Calculated properties

Within rev-vdW-DF2, the (010) surface of TiGeSi in Fdd2 (10.8 Å film) is found to have a vacuum work function of 4.2 eV.

orthorhombic TaVO5 in Pmc21 was studied in PBE, where its length of lattice vector a equals 3.463 Å, its cell parameter along the b axis equals 5.519 Å, its c equals 11.82 Å, its ρ_calc equals 4.585 g/cm^3, its average nearest-neighbor distance equals 1.791 Å and its average distance between Ta and its 5 nearest neighbours equals 1.947 Å.

monoclinic Cd8SeSTe6 in Cm was studied in PBE, where its CBM effective mass equals 0.07 m_0.

Within PBE, tetragonal ordered CdSe0.5S0.5 in P-4m2 is found to have an average volume per atom of 28 Å^3/atom.

The (001) surface of FePtSi2 in P21 (4.7 Å film) was studied in HSE06 (remark: doubtful: the step to a band edge, which was taken from another method's bands, may not hold here), where its E_vac − E_VBM equals 5.3 eV.

A neutral S monovacancy in trigonal ordered AlSe0.75S0.25 in P3m1 (periodic cell with 32 atoms) was studied in PBE+D3(BJ), where its average outward relaxation of the first-neighbor shell around the defect equals -0.178 Å and its maximum host-atom displacement Δr_max equals 0.179 Å.

A (100)-oriented surface of tetragonal Ca2Au2Pb in P4/mbm (7.8 Å slab) was studied in PBE, where its surface energy σ equals 0.9 J/m2.

Within LDA, monoclinic Sn2GeCSi8 in Cm is found to have a density of states N(E) averaged over approximately EF ± 0.4 eV of 0.096 states/eV per atom.

η-Hf3N2 in R-3m was studied in PBE, where its length of lattice vector a equals 3.218 Å and its c equals 23.34 Å. In the lab, it shows a = 3.206, c = 23.26 Å (ε, X-ray powder diffraction).

Substitutional Ti on the Sc site in hexagonal Laves phase ScOs2 (1 of 12 replaced) was studied in WC, where its density of states N(E) averaged over approximately EF ± 0.4 eV equals 0.921 states/eV per atom.

A (111) film of Cd (about 13 Å thick, with Sb for the outermost Cd) was studied in PBE (remark: doubtful), where its density of states N(E) averaged over approximately EF ± 0.2 eV equals 0.447 states/eV per atom.

Within PBEsol, a (101)-oriented surface of tetragonal ScMo2Ga4 in I4/mmm (4.1 Å slab) is found to have a density of states N(E) averaged over approximately EF ± 0.2 eV of 0.682 states/eV per atom.

Within PBE, a (100) surface slab of Y2AlSnGe2 (slab thickness of about 10 Å, indexed in the ordered cell, Y atoms nearest the surface replaced with Sc) is found to have a vacuum work function of 3.6 eV.

Within HSE06, a (001) surface slab of silver chloride (approx. thickness 11 Å, Cu instead of the outermost Ag) is found to have a CBM depth below vacuum of 4.1 eV.

Substitutional Te on the Br site in matlockite-type BaFBr (25% Te doping) was studied in HSEsol, where its theoretical largest gap near EF equals 3.693 eV, its theoretical energy gap between occupied and unoccupied states equals 0.000 eV, its net spin magnetic moment per cell equals 1 μ_B and its maximum site-projected spin moment equals 0.460 μ_B. Experimentally, undoped BaFBr (P4/nmm) has an optical gap of 7.6 eV (excitation spectrum threshold).

A (0001)-oriented surface of hexagonal Ru3Ga in P63/mmc (6.5 Å slab) was studied in BLYP, where its density of states N(E) averaged over approximately EF ± 0.2 eV equals 1.268 states/eV per atom, its spin polarization ratio near the Fermi energy equals -14.85 % and its maximum site-projected spin moment equals 0.250 μ_B.

A two-dimensional structure of Janus SnSSe in P3m1 (2 layers thick) was studied in HSE06@PBE, where its theoretical energy band gap equals 1.5 eV. As measured, SnSSe (alloy, P-3m1) has a band gap of 1.59 eV (nanostructure, diffuse reflectance).

Within LDA, a (11-20)-oriented surface of trigonal ordered Sc0.5Al0.5N in P3m1 (5.0 Å slab) is found to have an E_vac − E_VBM of 4.4 eV.

A (10-10)-oriented surface of trigonal Li5Al4 in P-3m1 (7.7 Å slab) was studied in PBE+D3(BJ), where its density of states N(E) averaged over approximately EF ± 0.2 eV equals 0.345 states/eV per atom.

Pb substituting for Bi in rhombohedral Bi in R-3m (3.12% Pb) was studied in PBEsol (remark: doubtful), where its density of states N(E) averaged over approximately EF ± 0.4 eV equals 0.289 states/eV per atom.

A sheet of Ga2TeSe was studied in HSE06@PBE (remark: doubtful), where its E_vac − E_VBM equals 5.8 eV.

Within PBEsol, a (110)-oriented surface of tetragonal NiAl4 in I4/m (13.0 Å slab) is found to have a vacuum work function of 4.5 eV.

A two-dimensional structure of BiI3-type ferric chloride (1 ML) was studied in r2SCAN+rVV10 (remark: not the ground state), where its E_vac − E_VBM equals 7.9 eV.

Within HSEsol, a (110)-oriented surface of chalcopyrite cadmium germanium arsenide in I-42d (4.2 Å slab) is found to have a theoretical energy band gap of 1.5 eV. As measured, bulk CdGeAs2 (I-42d) has a band gap of 0.57 eV.

Substitutional Al on the Ti site in trigonal TiSiC2 in P3m1 (1 of 9 replaced) was studied in PBEsol, where its substitutional energy equals 1.5 eV.

Within PBE+D3(BJ), Nb substituting for W in WMo3S8 in P-6m2 (1 in 4) is found to have a theoretical largest gap near EF of 0.404 eV and a theoretical energy gap between occupied and unoccupied states of 0.000 eV.

Within PBE, substitutional S on the P site in orthorhombic Al4PAs2Sb in Pmm2 (1 of 4 replaced) (remark: doubtful) is found to have a net spin magnetic moment per cell of 0.317 μ_B and a maximum site-projected spin moment of 0.056 μ_B.

tetragonal TiMoRh3Co3 in P4mm was studied in PBE, where its density of states N(E) averaged over approximately EF ± 0.4 eV equals 0.884 states/eV per atom.

Within PBEsol, Nb2AsP in Pc is found to have a minimum interatomic distance of 2.536 Å.

A (110)-oriented surface of tetragonal RuIr in P4/mmm (5.7 Å slab) was studied in MACE-MPA-0 (machine-learned potential), where its surface energy σ equals 3.0 J/m2.

A two-dimensional structure of TaWTe4 was studied in r²SCAN, where its vacuum work function equals 5.0 eV.

Mn2CoGaN in P4/mmm was studied in PBEsol, where its net spin moment equals 0.5 μ_B/atom.